Simulation summary

| crystal | symmetry | case | lab value | method | remark | result |
|---|---|---|---|---|---|---|
| CaNbNO<sub>2</sub> | No. 99 | - | - | SCAN+rVV10 | doubtful | mean electron effective mass 0.65 electron masses |
| Ta<sub>2</sub>TiWC<sub>2</sub> | No. 156 | - | - | HISS | - | calculated band gap 0.0 eV |
| Li<sub>2</sub>SnPbBr<sub>6</sub> | No. 6 | - | - | PBEsol | - | longitudinal speed of sound in a polycrystal 1.863 km/s; transverse speed of sound in a polycrystal 0.945 km/s; elastic Debye temperature 99.96 K |
| NbSn<sub>3</sub>S<sub>8</sub> | No. 164 | at 0.5 GPa | - | LDA | without LO-TO splitting | highest zone-center phonon frequency 341 cm⁻¹ |
| CaMgSe<sub>2</sub> | No. 12 | - | - | PBEsol | - | mean electronic relative permittivity 4.954; long-wavelength refractive index (mean over directions) 2.226 |
| AgCNS | C2/c | +4.5% shear strain between [010] and [100] | unstrained AgCNS (C2/c): highest zone-centre phonon = 2150 cm⁻¹ (powder, Raman) | r2SCAN | doubtful: it relaxed to a cell whose proportions differ from the given one's by over 8%; without LO-TO splitting | highest zone-center phonon frequency 2186 cm⁻¹ |
| SrAl<sub>4</sub>O<sub>7</sub> | No. 15 | +2% biaxial strain in the (001) plane | unstrained SrAl4O7 (C2/c): refractive index = 1.64 (at 589 nm, greatest principal value) | r2SCAN | - | lowest optical phonon at the zone centre (negative if imaginary) 98.47 cm⁻¹; mean electronic relative permittivity 2.646; long-wavelength refractive index (mean over directions) 1.627 |
| MgZnO<sub>2</sub> | No. 129 | +3% uniaxial strain along [100], other dimensions held | - | rMS-RPBEl | - | energy relative to the unstrained cell 8.578 meV/atom; uniaxial stress, positive in tension 8.668 GPa |
| Sc<sub>2</sub>AlN<sub>3</sub> | No. 12 | +1.5% shear strain between [010] and [100] | - | r2SCAN | without LO-TO splitting | highest zone-center phonon frequency 765 cm⁻¹ |
| fluorite-type CoSi<sub>2</sub> | - | -1% biaxial strain in the (001) plane | - | PET-OMAD-S (machine-learned potential) | - | energy relative to the unstrained cell 2.157 meV/atom; mean in-plane stress, positive in tension -2.754 GPa |
| VRu<sub>2</sub>Zn | No. 225 | at 10 GPa | - | HISS+SOC | without LO-TO splitting | highest zone-center phonon frequency 267 cm⁻¹ |
| VTe<sub>2</sub> | No. 164 | - | - | r2SCAN+D3(BJ) | - | calculated band gap 0.0 eV |